With GGA-PBE, we obtain for a sheet of C (in-plane strain: -3%, biaxial) (remark: doubtful) an E_vac − E_F of 4.1 eV. Calculations on Sb (Pm-3m) with GGA-PBE yield a bulk modulus B_0 of 56 GPa. Experiment gives Sb (R-3m) a bulk modulus of 38.3 GPa (298 K, isothermal). Calculations on NbPtSe2Te2 (Pm) with PBE+D3(BJ) yield a DOS within ~0.2 eV of E_F of 0.564 states/eV per atom. With GGA-PBE, we obtain for MgSiN2 (R3m, rhombohedral) (-3% (0001) biaxial strain) a calculated minimum direct band gap of 1.695 eV. In experiments on MgSiN2 (Pna21), the smallest direct gap is 6.35 eV (film, optical transmittance). With GW (G₀W₀@LDA), we obtain for wurtzite AlAs ((0001)-plane biaxial strain: +3%, cell clamped out of plane) a calculated band-gap energy of 1.7 eV. As measured, unstrained AlAs (F-43m) has a band gap of 2.17 eV (indirect, approximate). Calculations on ZrBaS3 (P63/mmc, hexagonal) with r2SCAN+SOC (remark: doubtful: it includes the strain energy of another functional's geometry) yield a formation energy from the elements of -2.1 eV per atom. Calculations on Ag2Li (P-62m, hexagonal) with RPBE yield a cell volume per atom of 17 Å³ per atom. Calculations on Na2ZrWS4 (P-6m2) (+1% biaxial strain in the (11-20) plane) with GGA-PBE yield an a-axis length of 3.540 Å, a cell parameter along the c axis of 14.28 Å, a calculated density of 4.866 g/cc, a mean nearest-neighbour (NN) spacing of 2.598 Å, a minimum first-shell distance around Zr of 2.604 Å and a maximum first-shell bond length around zirconium of 2.617 Å. Calculations on V3ZrO8 (C2/m, monoclinic) (-2% uniaxial strain parallel to [010]) with PET-OMat-S (machine-learned potential) yield an elastic strain energy of 3.728 meV atom⁻¹ and a uniaxial normal stress (compression negative) of -5.416 GPa. Calculations on NiPtCo (Imm2, orthorhombic) (+0.75% uniaxial strain parallel to [100]) with DFT-LDA yield a magnetic moment of 0.9 μ_B/atom. Calculations on TiAl2CaO6 (P4/mmm, tetragonal) with SCAN yield a hole effective mass (harmonic mean over directions) of 0.634 mₑ. With rev-vdW-DF2, we obtain for Os3NiSb3As5 (Pm) (-2% biaxial strain in the (001) plane) (remark: doubtful) a DOS within ~0.4 eV of E_F of 0.264 states/eV per atom. With GGA-PBEsol, we obtain for Ni2SSe (P3m1, trigonal) a calculated band-gap energy of 0.0 eV. Calculations on Bi2Te (P4/nmm, tetragonal) with PBE+D3(BJ) yield an a-axis length of 3.904 Å, a cell parameter along the c axis of 11.81 Å, a calculated density of 10.07 g/cc, a mean nearest-neighbour (NN) spacing of 3.227 Å, a minimum first-shell distance around Te of 3.188 Å and a maximum first-shell bond length around tellurium of 3.188 Å. With HSE06@PBE, we obtain for Cd4SiS6 (Cc, monoclinic) ([010], [001] shear strain component = +1.5%) a calculated minimum direct band gap of 2.517 eV. When unstrained Cd4SiS6 (monoclinic, Cc) is measured, the band gap is 2.75 eV. With optB86b-vdW, we obtain for rocksalt BiY (Fm-3m, cubic) a DOS within ~0.2 eV of E_F of 0.150 states/eV per atom, an average Fermi velocity of 7.225 10⁵ m/s, a G_H of 32.40 GPa, an aggregate Young's modulus Y (VRH) of 81.89 GPa, a c11 of 143.3 GPa and a c12 of 14.99 GPa. With WC, we obtain for Al3GaO6 (R3, rhombohedral) a calculated minimum direct band gap of 4.859 eV. As measured, Al3GaO6 (alloy, R-3c) has a band gap of 7.88 eV (film, XPS energy-loss onset). With r2SCAN+rVV10, we obtain for WMoTe4 (P-6m2) a cell volume per atom of 26 Å³ per atom. Calculations on TiLa2MgO6 (P21/c, monoclinic) (at 9 gigapascals) with GGA-PBE yield an a-axis length of 5.509 Å, a lattice constant b of 5.523 Å, a cell parameter along the c axis of 9.529 Å, a calculated density of 6.255 g/cc, a mean nearest-neighbour (NN) spacing of 2.044 Å and a minimum first-shell distance around O of 1.947 Å. Experiment gives TiLa2MgO6 (P21/c) a = 5.564 Å (powder XRD, on the paper's own axes). With GGA-PBE, we obtain for InS (P63mc) (remark: doubtful: it includes the strain energy of another functional's geometry) a formation energy from the elements of -0.3 eV per atom. Experiment gives InS (Pnnm) a formation enthalpy of -138.1 kJ/mol, or -0.7157 eV/atom (298.15 K). Calculations on SnGeSiS6 (P2, monoclinic) with GGA-PBEsol yield a hole effective mass (harmonic mean over directions) of 1.250 mₑ. Calculations on Cd3MgSe4 (Amm2, orthorhombic) (uniaxial ε_[100] = +3%, ε_⊥ = 0) with GGA-PBE yield a hole effective mass (harmonic mean over directions) of 0.240 mₑ, an elastic strain energy of 5.446 meV atom⁻¹ and a uniaxial normal stress (compression negative) of 2.004 GPa. With GGA-PBEsol, we obtain for Li4H4SeSO10 (P1, triclinic) (+0.5% uniaxial strain parallel to [100]) a cell volume per atom of 11 Å³ per atom. Calculations on NiCo11Mo2Ta2 (Amm2, orthorhombic) with EAM (force field) yield a lowest zone-center optical phonon frequency (negative if imaginary) of 55.21 1/cm.